DFT results

zinc-blende CdTe [F-43m] by PW91 => calculated bandgap 0.70 eV; vs experiment: band gap = 1.56 eV (zincblende, 300 K)
InAlO₃ [R3m, rhombohedral], (0001)-plane biaxial strain: +2.4% by PBEsol => aggregate shear-wave velocity VS 3.827 km/s, elastic Debye temperature θD 568.8 K
CaLi [Pm-3m, cubic] by PBEsol => average volume per atom 30.6 Å³ per atom
wurtzite AlN, +1.5% uniaxial deformation along [11-20] by TPSS => calculated bandgap 4.04 eV; vs experiment: unstrained AlN (hexagonal, P63mc): band gap = 5.9 eV (293 K)
CaPd₂Si₂ [I4/mmm, tetragonal], lattice parameters set to SrPd₂Si₂ values by PBEsol => average DOS within approximately ±0.2 eV of the Fermi level 0.518 states/eV per atom
2H-SnS2 [P-3m1], -3% biaxial strain in the (0001) plane by PBE+D3(BJ) => average volume per atom 21.7 Å³ per atom
TiNi₂Ga [Fm-3m, cubic], lattice parameters set to TiNi₂Sn values by PBEsol => compression modulus 105 GPa
cubic BAs [F-43m, cubic], +2.4% strain along the [001] axis, no transverse cell relaxation by GW (G0W0@PBE) => calculated bandgap 1.61 eV; vs experiment: unstrained BAs (zincblende, F-43m): band gap = 1.82 eV
α-GaN, (0001)-plane biaxial strain: -2.25% by HSE06@PBE => calculated bandgap 3.31 eV; vs experiment: unstrained GaN (P63mc): band gap = 3.5 eV (bulk)
fluorite CaF₂ by PBEsol (remark: without LO-TO splitting) => top zone-centre optical mode 320 cm-1; vs experiment: highest zone-centre phonon = 320 cm⁻¹ (fluorite, Raman spectroscopy)
HfZr₃N₄ [Pm-3m, cubic] by PBEsol => formation enthalpy -1.97 eV per atom
IrO2 [P42/mnm] by PBE => average DOS within approximately ±0.2 eV of the Fermi level 0.479 states/eV per atom